DFT results

monoclinic Ag₂MnGaSe₄ (silver manganese gallium selenide) (space group C2)
functional: HSE06
calculated band gap: 0.00 eV

rhombohedral NbMo₂C₂ (niobium molybdenum carbide) (space group R3̄m)
functional: r²SCAN
calculated band gap: 0.00 eV

monoclinic intermetallic Nb₂TaV₂Al (space group C2/m), [001]–[010] shear strain: +4.5%
functional: AM05
calculated band gap: 0.00 eV

monoclinic Ag₃HfF₇ (silver hafnium fluoride) (space group Cm), +1.2% strain applied along the [100] axis
functional: HSE06
calculated band gap: 3.47 eV

trigonal ZrHf₂Se₆ (zirconium hafnium selenide) (space group P3̄1m)
functional: HSE06+D3(BJ)
calculated band gap: 1.11 eV

trigonal ordered PtS₀.₆Se₁.₂Te₀.₂ (space group P3m1)
functional: HSE06
calculated band gap: 0.00 eV

tetragonal intermetallic IrNi₆Au (space group P4/mmm)
functional: PBEsol+DMFT
calculated band gap: 0.00 eV

monoclinic Mg₂V₂O₇ (magnesium vanadium oxide) (space group C2/m)
functional: AK13
calculated band gap: 2.74 eV

tetragonal SbOCl (space group P4/nmm)
functional: HSE06+D3
calculated band gap: 2.72 eV

triclinic C₁₆H₁₁ClO (space group P1), +0.75% strain applied along the [010] axis
functional: HISS
calculated band gap: 3.39 eV

C2H4N2Se2 (space group P21/c)
functional: DD-r2SCANH
calculated band gap: 3.59 eV

CsAlTe2 (space group Immm), at 8 GPa
functional: MS1
calculated band gap: 1.42 eV

trigonal ordered In₀.₅Al₀.₅P₀.₅As₀.₅ (space group P3m1), -3% strain applied along the [11̄00] axis
functional: HSE06
calculated band gap: 1.37 eV

rhombohedral ordered Si₃.₅Ge₀.₅C₃ (space group R3m), at 3 GPa
functional: GFN1-xTB (tight binding)
calculated band gap: 0.00 eV

orthorhombic intermetallic TaVAl₆ (space group Cmmm), +1% (010) biaxial strain
functional: r²SCAN
calculated band gap: 0.00 eV

monoclinic Na₃TaF₈ (sodium tantalum fluoride) (space group C2/c)
functional: GW (G0W0@PBE)
calculated band gap: 9.21 eV

RbCr5S8 (space group C2/m), +0.5% biaxial strain in the (001) plane
functional: HSE06
calculated band gap: 1.68 eV

tetragonal intermetallic Y₄RuNi₃ (space group P4/mmm)
functional: r²SCAN
calculated band gap: 0.00 eV

trigonal Ga₃Ca₃Si₂SbO₁₄ (space group P321), +1.5% (0001) biaxial strain
functional: HSE06
calculated band gap: 5.33 eV

rhombohedral Zn₆MgSe₅Te₂ (space group R3m), -1.6% (0001) biaxial strain
functional: GGA-PBEsol
remark: doubtful: the gap is so narrow that the bands may be crossed or inverted
calculated band gap: 0.11 eV

Al3CoNi (space group P3m1), on the lattice of Al3NiPt
functional: LDA
calculated band gap: 0.00 eV

cubic USi₃ (uranium silicide) (space group Pm3̄m), +1% (001) biaxial strain
functional: HSE06
calculated band gap: 0.00 eV
measured: unstrained USi3 (Pm-3m): band gap 0 eV (a metal, no gap)

BaSi2 (space group P4332), +2.4% biaxial strain in the (001) plane
functional: GW (G0W0@r2SCAN)
remark: doubtful
calculated band gap: 0.28 eV
measured: unstrained BaSi2 (Pnma): band gap 1.24 eV (diffuse reflectance)

tetragonal BeHg₄Te₅ (beryllium mercury telluride) (space group I4̄), +2.4% (001) biaxial strain, out-of-plane dimension fixed
functional: HSE06
calculated band gap: 0.44 eV

InGa2S3 (space group C2/m)
functional: HSE06+D3(BJ)
calculated band gap: 2.09 eV

dry ice (CO₂), at 2 GPa
functional: HSEsol
calculated band gap: 8.67 eV

Ba6SnO8 (space group Fm-3m), +1.5% biaxial strain in the (001) plane
functional: r²SCAN
calculated band gap: 1.80 eV

rhombohedral GaSiP (space group R3m)
functional: SCAN
calculated band gap: 1.26 eV

tetragonal CaZnBiSb (calcium zinc bismuth antimonide) (space group I4/mmm), +0.5% (100) biaxial strain
functional: GGA-PBEsol
calculated band gap: 0.00 eV

orthorhombic CuO₂F (space group C222₁), -2% (001) biaxial strain
functional: HLE17
calculated band gap: 0.00 eV

trigonal Zr₂TiWS₈ (zirconium titanium tungsten sulfide) (space group P3̄m1)
functional: HSE06+D3(BJ)
calculated band gap: 0.00 eV

orthorhombic Xe (space group Fmmm)
functional: r²SCAN
calculated band gap: 6.93 eV
measured: Xe (Fm-3m): band gap 9.33 eV (limit of the j=3/2 exciton series)